Simulation summary

## wurtzite InAs [P63mc]
WC results
average volume per atom: 28.8 Å3/atom
experimental value: InAs (F-43m): volume 27.79 Å³/atom (diffraction)

## Rb2K2Se3S3 [Cm]
DFT (PBE) results
remark: without LO-TO splitting
highest phonon wavenumber at q = 0 (without LO–TO splitting): 431 cm-1

## CaCdSn2O6 [R3]
HSE06@PBE results
calculated band gap: 3.19 eV

## CdZnS2 [P3m1]
MACE-MPA-0 (machine-learned potential) results
average volume per atom: 23.2 Å3/atom

## Zn4S3Se [P3m1], +1.5% biaxial strain in the (0001) plane, other dimensions held
DFT (PBEsol) results
calculated Eg^dir: 1.488 eV

## trigonal ordered Cd0.5Zn0.5Te [P3m1]
r2SCAN meta-GGA results
calculated Eg^dir: 1.245 eV

## α-Sn, -0.5% isotropic strain within the (111) plane
DFT (PBEsol) results
density of states within about 0.2 eV of the Fermi energy: 0.046 states/eV per atom

## rhombohedral Ge3N8Zr3 [R3]
DFT (PBE) results
remark: doubtful: it includes the strain energy of another functional's geometry
heat of formation: -0.57 eV atom⁻¹

## orthorhombic Bi2O9PbV2 [Cmc21]
PBE+U results
average volume per atom: 13.6 Å3/atom

## AuCd [P-6m2]
revPBE results
calculated band gap: 0.00 eV

## rock-salt GeC [Fm-3m]
PET-OMat-S (machine-learned potential) results
heat of formation: 1.20 eV atom⁻¹

## tetragonal Ag3Ni3Sn2 [P-4m2]
MACE-MPA-0 (machine-learned potential) results
bulk elastic modulus: 111 GPa